MACE-MPA-0 (machine-learned potential) run on YFe₂Ge₂ in I4/mmm, +0.75% biaxial strain parallel to (001) finished: E_strain = 0.437 meV per atom, mean in-plane stress σ_∥ (positive = tensile) = 0.546 GPa
DFT (LDA) run on PtCoAl in C2/m finished: calculated electronic band gap = 0.0 eV
HSE06+D3 run on C₁₁H₁₇NO₃ in P1 finished: volume = 8 Å^3/atom [experimental value: volume 8.79 Å³/atom (150 K, diffraction)]
DFT (PBEsol) run on Na₄HgP₂ in R3̄m, +0.75% strain applied along the [0001] axis finished: harmonic mean of the directional hole effective masses = 0.729 m0, E_strain = 0.198 meV per atom, longitudinal stress in uniaxial tension (+) or compression (−) = 0.464 GPa
PET-MAD-S 1.6+D3(BJ) (machine-learned potential) run on SnH₃Br in Pmn2₁ finished: volume = 20 Å^3/atom
HSE12s run on FeAu₇ in I4/mmm finished: DOS within ~0.4 eV of E_F = 0.269 states/eV per atom, largest local spin magnetic moment μ_spin = 3.840 Bohr magnetons
DFT (r2SCAN) run on CaAgTeCl in R3̄m (remark: doubtful: it includes the strain energy of another functional's geometry) finished: ΔE_f = -1.5 eV/atom
TM run on AgCd₅ in I4/mcm finished: DOS within ~0.4 eV of E_F = 0.305 states/eV per atom
DFT (r2SCAN) run on BaRhIrSn₂ in I4̄m2, -1.2% biaxial strain parallel to (100) finished: volume = 24 Å^3/atom
PET-MAD-S 1.6 (machine-learned potential) run on MgCdZn₅O₇ in R3m, at a pressure of 5 GPa finished: volume = 12 Å^3/atom
DFT (PBEsol) run on UFeAl in P-62m finished: magnetic moment = 0.2 μB/atom
DFT (r2SCAN) run on SrCa₆ in R3̄ finished: ΔE_f = 0.0 eV/atom
PET-MAD-S 1.6 (machine-learned potential) run on Sc₆Zn₄CdSi in Cmmm finished: volume = 19 Å^3/atom
DFT (PBEsol) run on Mg₂ZrTiO₆ in R3, -2.4% biaxial strain parallel to (112̄0) (remark: doubtful) finished: harmonic mean of the directional hole effective masses = 2.657 m0
hybrid DFT (HSE06) run on KGdTe₂ in R3̄m, +0.5% strain applied along the [11̄00] axis (remark: doubtful: the differences between the cells may be largely numerical noise or rounding) finished: calculated electronic band gap = 1.7 eV
rev-vdW-DF2 run on Hf₂Sn₃Te₁₀ in P3̄m1, +1% biaxial strain parallel to (0001) finished: DOS within ~0.4 eV of E_F = 0.455 states/eV per atom, E_strain = 0.959 meV per atom, mean in-plane stress σ_∥ (positive = tensile) = 0.594 GPa
DFT (PBEsol) run on ZrTe₃Se in Ama2 finished: θ_D^el = 211.6 K
HISS run on fergusonite lutetium niobate in C2/c finished: volume = 12 Å^3/atom
HSE06+D3 run on HfSnS4 in C2/m, +1.5% biaxial strain in the (100) plane finished: volume = 24 Å^3/atom
DFT (LDA) run on Cs₂FeF₆ in P3̄m1, ↑↓↑↓ spin stacking of (101̄1) planes finished: largest local spin magnetic moment μ_spin = 3.211 Bohr magnetons
WC run on V₇Ge in Pm3̄ finished: ΔE_f = -0.2 eV/atom
mTASK run on SmSF in P4/nmm, at a pressure of 8 GPa finished: DOS within ~0.2 eV of E_F = 0.929 states/eV per atom, near-E_F spin polarization = 99.94 %, largest local spin magnetic moment μ_spin = 5.075 Bohr magnetons
AM05 run on Sr₄TeSe₃ in Imma (remark: doubtful: it includes the strain energy of another functional's geometry) finished: ΔE_f = -1.9 eV/atom
r2SCAN+rVV10 run on V₂TaNbO₈ in Cmm2, moments aligned ferromagnetically (remark: doubtful: it includes the strain energy of another functional's geometry) finished: ΔE_f = -2.9 eV/atom
DFT (PBEsol) run on GaAl₄As₄Sb in Imm2, -0.75% biaxial strain parallel to (001) finished: CBM effective mass = 0.13 m0
N12 run on La₂Co in R3̄m, lattice fixed to that of La₂Rh finished: DOS within ~0.2 eV of E_F = 1.139 states/eV per atom, avg. Fermi velocity v_F = 3.065 10⁵ m/s
PET-OMat-S (machine-learned potential) run on Pt₅Ag₃ in Amm2 (remark: without LO-TO splitting) finished: highest Γ-point phonon frequency = 183 1/cm
MACE-MPA-0 (machine-learned potential) run on Y₂Co₆Al₃B in P6̄m2 finished: elastic modulus C44 = 69.46 GPa, VRH Poisson's ratio = 0.283, longitudinal acoustic velocity (polycrystalline average) = 5.712 km s⁻¹, v_t (polycrystal) = 3.144 km s⁻¹, θ_D^el = 433.6 K
PET-MAD-S 1.6 (machine-learned potential) run on BaAg₂GeSe₃S in Cm, -0.75% biaxial strain parallel to (010) finished: volume = 26 Å^3/atom
r2SCAN+rVV10 run on Sn₃ZrSSe₇ in Cm finished: bulk modulus K = 32 GPa
DFT (r2SCAN) run on Ba₂Au₄Zn₃Ga in P4̄m2, +4.5% biaxial strain parallel to (001) finished: DOS within ~0.2 eV of E_F = 0.347 states/eV per atom, mean in-plane stress σ_∥ (positive = tensile) = 3.129 GPa
PET-OMat-S (machine-learned potential) run on Au₂AgCu₂Zn₂ in C2/m finished: Voigt–Reuss–Hill shear modulus = 25.94 GPa, Young's modulus E in the Hill approximation = 72.28 GPa, VRH Poisson's ratio = 0.393, longitudinal acoustic velocity (polycrystalline average) = 3.517 km s⁻¹, v_t (polycrystal) = 1.474 km s⁻¹, θ_D^el = 200.8 K